Calculated properties

- Ag2CuSn (Pmm2, #25), +1% biaxial strain in the (001) plane: DFT (PBE) lattice constant a 4.765 Å, lattice constant b 6.047 Å, lattice constant c 5.017 Å, density 9.143 g/cm³, mean distance to the nearest neighbour 2.871 Å, shortest distance from Cu to its first shell of neighbours 2.883 Å
- ε-titanium monoxide: WC formation energy -2.79 eV per atom; vs observed: TiO (phase not stated): formation enthalpy = -2.693 eV/atom (298 K)
- HfRhGe (P-62m, #189), +2% biaxial strain in the (0001) plane: r2SCAN meta-GGA (remark: doubtful) energy relative to the unstrained cell 7.768 meV/atom
- SiHfO4 (P4/nbm, #125): DFT (PBEsol) (remark: without LO-TO splitting) highest zone-center phonon 904 cm⁻¹; vs observed: SiHfO4 (I41/amd): highest zone-centre phonon = 1018 cm⁻¹ (Raman spectroscopy)
- ScInN2 (R-3m), -1% biaxial strain in the (0001) plane: DFT (PBEsol) lowest optical phonon at the zone centre (negative if imaginary) 136.8 cm⁻¹
- ordered AlP0.5Sb0.5 (R3m, #160), on the lattice of Al2PAs: HSE06 hybrid DFT computed band gap 0.72 eV
- Rb2TiCl4Br2 (Imm2, #44): DFT (PBEsol) lowest optical phonon at the zone centre (negative if imaginary) 36.21 cm⁻¹
- ZnAl2HfO6 (P-3m1): PBE+D3(BJ) (remark: doubtful) mean electronic relative permittivity 4.008, long-wavelength refractive index (mean over directions) 2.002
- SnPtS4 (P-3m1): r2SCAN+rVV10 formation energy -0.54 eV per atom
- ordered In0.625Al0.375N (P1, #1): r2SCAN meta-GGA computed smallest direct gap 1.230 eV
- low quartz (silica): DFT-LDA (remark: doubtful: it includes the strain energy of another functional's geometry) energy relative to the P6222 structure -11.41 meV/atom
- Pb2TiSnO6 (Pmm2, #25): DFT (PBEsol) (remark: without LO-TO splitting) highest zone-center phonon 719 cm⁻¹